Simulation summary

Compound  Space group  Case  Functional  Remark  Result  observed
As1 Sc3 Te2  R$\bar{3}$m, no. 166  -  a calculation of the electrons' pair interaction (RPA screening on LDA's bands, with Morel-Anderson retardation)  -  μ* (ħω_ph = 25 meV) 0.14  -
Hf3 Zr1  P6$_3$/mmc, no. 194  (21$\bar{3}$0)-oriented surface  DFT-r2SCAN  -  γ$_{surf}$ 1.97 J m-2  -
Ag1 F6 Lu1 Rb2  I4/m, no. 87  -  DFT-HSE06  -  high-frequency dielectric constant ε$_∞$ 2.14; frequency of the lowest-lying optic mode at the zone centre -25 1/cm; ω$_{max}$(Γ) with LO–TO splitting 493 1/cm  -
C1 Dy2 O1  I4$_1$/amd, no. 141  (0 0 1)-oriented surface  DFT-r2SCAN  -  γ$_{surf}$ 1.11 J m-2  -
Cu1 O8 P2 Pb2  P$\bar{1}$, no. 2  -  r2SCAN+U  -  formation energy -2.03 eV per atom  -
Cr1 Te4 Ti1 V1  Cm, no. 8  -  DFT-r2SCAN  without scattering by electrons or spins  r2SCAN phonon thermal conductivity in the a direction at room temperature from Boltzmann transport theory 1.84 W/(m K); lattice thermal conductivity along the b axis at room temperature (BTE, r2SCAN) 2.15 W/(m K); κ$_{ph}$ ∥ c (300 K, BTE, r2SCAN) 1.80 W/(m K); κ$_L$ (avg., isotopically pure, 300 K, r2SCAN-BTE) 2.02 W/(m K); lattice thermal conductivity along the most conductive direction at room temperature (BTE, r2SCAN) 2.15 W/(m K)  -
Cu2 S1 Sn1 Te2  Imm2, no. 44  -  DFT-PBEsol  -  volume per atom 25.0 Å3/atom  -
S4 Ta1 Tl3  I$\bar{4}$3m, no. 217  -  DFT-HSE06  -  calculated smallest direct gap 3.37 eV; calculated band gap including spin-orbit coupling 2.74 eV  optical gap 2.6 eV (optical transmittance edge), band gap 2.7 eV (optical absorption edge)